Computed values

crystal & space group & system & functional & remark & highest-frequency Γ mode without LO–TO splitting [cm⁻¹] & experimental value \\
\hline
rutile-type CoF$_2$ & - & - & MACE-MPA-0 (machine-learned potential) & without LO-TO splitting & 409 & - \\
La$_2$TiRuO$_6$ & P4/mmm & - & SevenNet-l3i5 (machine-learned potential) & without LO-TO splitting & 738 & - \\
MoS$_2$ & - & sheet, uniaxially strained in-plane by +0.8%, normal to a shortest lattice vector & GFN1-xTB (tight binding) & without LO-TO splitting & 408 & - \\
Tl2FBr & P4/mmm & - & DFT (LDA) & without LO-TO splitting & 121 & - \\
AlNbO$_4$ & Pnc2 & (100) biaxial strain, ε = -1.5% & MACE-MPA-0 (machine-learned potential) & without LO-TO splitting & 855 & - \\
ordered Ga$_{0.5}$Al$_{0.5}$P & R3m & - & GFN1-xTB (tight binding) & without LO-TO splitting & 370 & - \\
ZrWO$_4$ & Pc & - & PET-OMat-S (machine-learned potential) & without LO-TO splitting & 730 & - \\
YTaO$_4$ & P$\bar{4}$m2 & - & MACE-MPA-0 (machine-learned potential) & without LO-TO splitting & 655 & YTaO4 (C2/c): highest zone-centre phonon 825 cm⁻¹ (powder, Raman at room temperature) \\
TiSiC$_2$ & P3m1 & - & MACE-MPA-0+D3(BJ) (machine-learned potential) & without LO-TO splitting & 662 & - \\
CaRuO3 & I4/mcm & - & SevenNet-l3i5 (machine-learned potential) & without LO-TO splitting & 583 & - \\
zinc-blende GaP & F$\bar{4}$3m & (001) biaxial strain, ε = +2.4% & PBE+D3 & without LO-TO splitting & 348 & unstrained GaP (F-43m): highest zone-centre phonon 364.8 cm⁻¹ (far-infrared ellipsometry) \\
LiBiTi$_2$O$_6$ & Pmm2 & - & SevenNet-0 (machine-learned potential) & without LO-TO splitting & 762 & - \\
RbMg2AsSe & I-4m2 & - & DFT (r2SCAN) & without LO-TO splitting & 329 & - \\
chalcopyrite CdSiAs$_2$ & I$\bar{4}$2d & (001) biaxial strain, ε = +1.5% & DFT (PBE) & without LO-TO splitting & 364 & - \\
ordered Si$_{0.125}$Ge$_{0.875}$ & Amm2 & - & DFT (PBE) & without LO-TO splitting & 365 & - \\
NaAgFBr & R3m & - & PET-MAD-S 1.6 (machine-learned potential) & without LO-TO splitting & 202 & - \\